With DFT-r2SCAN, we obtain for tetragonal CsMg4PAs2 (space group P4/mmm, no. 123) (+2% biaxial strain parallel to (100)) a strain energy of 4.617 meV/atom and a mean biaxial stress (tension positive) of 1.352 GPa. Calculations on tetragonal BaInGa3 (space group I-4m2, no. 119) with rev-vdW-DF2 yield an electronic density of states near the Fermi level (within about 0.2 eV) of 0.261 states/eV per atom. With DFT-r2SCAN, we obtain for cubic Li9NS3 (space group Pm-3m, no. 221) an average volume per atom of 12.5 Å3/atom. With r²SCAN+D3(BJ)-ATM, we obtain for monoclinic Rb4H2O2BrCl (space group Pm, no. 6) a mean high-frequency relative permittivity of 2.390 and a directionally averaged long-wavelength refractive index of 1.546. With DFT-r2SCAN, we obtain for monoclinic BaSrAg2S2Se (space group Cm, no. 8) (under 2 GPa) a maximum first-shell Se–neighbour separation r_max of 3.200 angstrom and a (V − V0)/V0 of -3.857 %. Calculations on monoclinic Sc2H2O2SeS (space group Pm, no. 6) with SevenNet-0 (machine-learned potential) yield a wavenumber of the lowest-lying optical phonon at the Brillouin zone centre (negative if imaginary) of 83.54 cm-1. With DFT (LDA), we obtain for tetragonal CdTi2Mo (space group P4/mmm, no. 123) an average volume per atom of 16.3 Å3/atom. Calculations on Co2SnSi2 (space group P-3m1) with DFT-r2SCAN yield a calculated band gap of 0.00 eV. With DFT-PBEsol, we obtain for Ti2C (space group Pnnm) (on the lattice of Sc2C) a resistivity ρ at 300 K of 58.7 μΩ·cm. Calculations on hexagonal Hf2GaC (space group P63/mmc, no. 194) with DFT-HSE06 yield an enthalpy of formation of -0.87 eV/atom. With DFT-r2SCAN, we obtain for chalcopyrite CuGaS2 (-3% strain applied along the [110] axis) an average volume per atom of 18.3 Å3/atom. Measurements on unstrained CuGaS2 (I-42d) find a volume of 18.72 Å³/atom (diffraction). Calculations on rhombohedral MoB3 (space group R-3m, no. 166) (+2.4% biaxial strain parallel to (0001)) with DFT-PBEsol (remark: without LO-TO splitting) yield an ω_max(Γ) of 877 cm-1. Calculations on Ge2Sn3S7Se3 (space group P3m1) with rVV10 yield a wavenumber of the lowest-lying optical phonon at the Brillouin zone centre (negative if imaginary) of 14.57 cm-1. With DFT-r2SCAN, we obtain for orthorhombic Mg2Cu3Zn3 (space group Amm2, no. 38) an electron-phonon interaction constant lambda of 0.234 and an electronic mean free path at T = 300 K of 20.12 nm. With TM, we obtain for rhombohedral TiSiCSn (space group R3m, no. 160) a calculated band gap of 0.00 eV. Calculations on tetragonal CuAuZnGeS4 (space group I-4, no. 82) with HISS yield a calculated band gap of 2.19 eV. With DFT-HSE06, we obtain for tetragonal SiGe9 (space group I-4m2, no. 119) (-1.6% strain applied along the [110] axis) a calculated minimum vertical band gap of 0.949 eV, a strain energy of 1.933 meV/atom and an applied uniaxial stress (σ > 0 for tension) of -1.698 GPa. With DFT-PBEsol, we obtain for tetragonal Cs2AgCl7 (space group I4/mmm, no. 139) (+2.4% strain applied along the [001] axis) a wavenumber of the lowest-lying optical phonon at the Brillouin zone centre (negative if imaginary) of 33.43 cm-1. With DFT-PBEsol, we obtain for ScAlPAs (space group Cc) a K0 of 55 GPa. With DFT-HSE06, we obtain for orthorhombic Ga5P3As2 (space group Imm2, no. 44) (constrained to the In5P3As2 lattice) a calculated minimum vertical band gap of 0.214 eV. As measured, GaP0.6As0.4 (alloy, F-43m) has a smallest direct gap of 2.16 eV (polycrystal, 1e+17 carriers per cm³, 300 K, electroreflectance). Calculations on TiRuSi (space group I4mm) with r²SCAN+D3(BJ)-ATM yield an in-plane ρλ product of 17.35 10⁻¹⁶ Ω m² and a c-axis resistivity–mean free path product of 14.31 10⁻¹⁶ Ω m². With DFT-HSE06, we obtain for hexagonal Cu3Sb (space group P63/mmc, no. 194) a calculated band gap of 0.00 eV. With DFT-HSE06, we obtain for tetragonal Ni6SnAs (space group P4/mmm, no. 123) (remark: doubtful: it includes the strain energy of another functional's geometry) an enthalpy of formation of -0.15 eV/atom. Calculations on hexagonal Rh3Ni (space group P-6m2, no. 187) with DFT-r2SCAN (remark: not the ground state; doubtful) yield an average volume per atom of 13.1 Å3/atom. Calculations on SrPb2Bi (space group P4/mmm) (+1.6% biaxial strain in the (110) plane, other dimensions held) with sX-LDA (remark: doubtful) yield an electronic density of states near the Fermi level (within about 0.2 eV) of 0.520 states/eV per atom. With DFT (LDA), we obtain for orthorhombic Br4ICl3 (space group Imm2, no. 44) an average volume per atom of 27.4 Å3/atom. With BEEF-vdW, we obtain for cubic antiperovskite Sr3GeO (space group Pm-3m, no. 221) (constrained to the Sr3SnO lattice) a calculated band gap of 0.00 eV. With r²SCAN+D3(BJ), we obtain for 3R-MoS2 (space group R3m, no. 160) (-2.4% biaxial strain parallel to (0001)) an average volume per atom of 17.2 Å3/atom. Measurements on unstrained MoS2 (R3m) find a volume of 17.73 Å³/atom (diffraction). Calculations on rhombohedral Ti2SnN (space group R3m, no. 160) with PET-OMat-S (machine-learned potential) yield a G_Hill of 73.24 GPa, an E_VRH of 187.9 GPa, an elastic stiffness coefficient c11 of 228.6 GPa, an elastic stiffness coefficient c12 of 81.70 GPa, an elastic stiffness coefficient c13 of 109.2 GPa and an elastic stiffness coefficient c33 of 242.7 GPa. With DFT-r2SCAN, we obtain for hexagonal PdSn (space group P63/mmc, no. 194) an in-plane ρλ product of 8.292 10⁻¹⁶ Ω m² and a c-axis resistivity–mean free path product of 13.46 10⁻¹⁶ Ω m². Calculations on rhombohedral PtPbF6 (space group R-3, no. 148) with DFT-PBEsol (remark: doubtful: two programs disagree under PBEsol) yield an average volume per atom of 16.3 Å3/atom. Calculations on rhombohedral In4AlPSb4 (space group R3m, no. 160) with PET-MAD-S 1.6 (machine-learned potential) yield a G_Hill of 22.83 GPa, an E_VRH of 59.03 GPa, an elastic stiffness coefficient c11 of 81.54 GPa, an elastic stiffness coefficient c12 of 31.23 GPa, an elastic stiffness coefficient c13 of 27.77 GPa and an elastic stiffness coefficient c33 of 91.24 GPa.